Benchmark for MoP2 (Cmc21)

### Bulk modulus
| source | value | notes |
|---|---|---|
| r²SCAN+rVV10 | 186 GPa | calculated |
| PBEsol | 190.7 GPa | calculated |
| SevenNet-l3i5 (machine-learned potential) | 167.2 GPa | calculated |
| r2SCAN | 182 GPa | calculated |
| HSE06 | 196 GPa | calculated |
| lab | 238 GPa | equation-of-state fit to compression data |

### Band gap
| source | value | notes |
|---|---|---|
| r²SCAN+D3(BJ)-ATM | 0.00 eV | calculated |
| PBE | 0.00 eV | calculated |
| WC | 0.00 eV | calculated |
| r²SCAN-L | 0.00 eV | calculated |
| OFR2 | 0.00 eV | calculated |
| r²SCAN+D3(BJ) | 0.00 eV | calculated |
| vdW-DF-cx | 0.00 eV | calculated |
| HSE06 | 0.00 eV | calculated |
| r2SCAN | 0.00 eV | calculated |
| BEEF-vdW | 0.00 eV | calculated |
| SOGGA11 | 0.00 eV | calculated |
| PBEsol+DMFT | 0.00 eV | calculated |
| PBEsol | 0.00 eV | calculated |
| PBEsol+SOC | 0.00 eV | calculated |
| lab | 0 eV | orthorhombic Cmc21, metallic, no gap |

### Resistivity at 300 K
| source | value | notes |
|---|---|---|
| PBEsol | 41.12 μΩ cm | calculated |
| r2SCAN | 39.9 μΩ cm | calculated |
| lab | 25.78 μΩ cm | orthorhombic Cmc21, single crystal, 300 K, four-probe resistivity |